Computed values

Calculations on Zn$_2$HfSnO$_6$ (space group R3) (biaxially strained by +2.4% in the (11$\bar{2}$0) plane) with HSE06@PBE yield a calculated band gap of 4.30 eV.

With PET-MAD-S 1.6 (machine-learned potential), we obtain for Ta$_2$Zr$_3$CN$_4$ (space group I4/mmm) a volume of 11.7 Å³/atom.

Calculations on V$_5$C$_2$N$_3$ (space group R$\bar{3}$m) with PET-OMat-S (machine-learned potential) (remark: without LO-TO splitting) yield a highest zone-center phonon of 705 cm-1.

With r2SCAN, we obtain for Mn$_2$NAs (space group P$\bar{6}$m2) (remark: doubtful: it includes the strain energy of another functional's geometry) a formation energy of -0.02 eV/atom.

In the lab, MgAu (Pm-3m) shows a volume of 17.31 Å³/atom (diffraction). With PBEsol, we obtain for B2 MgAu a volume of 17.3 Å³/atom.

Calculations on InGaAlAs$_3$ (space group Pmm2) with GFN1-xTB (tight binding) yield an energy relative to the Cm order with 71% unlike pairs of 2.995 meV/atom.

Calculations on CsRbLi$_4$Br$_6$ (space group C2/m) with PBE yield a formation energy of -1.70 eV/atom.

Measurements on Ta (P-421m) find a volume of 18.44 Å³/atom (295 K, diffraction). With PET-OMAD-S (machine-learned potential), we obtain for hcp Ta (space group P6$_3$/mmc) a volume of 18.2 Å³/atom.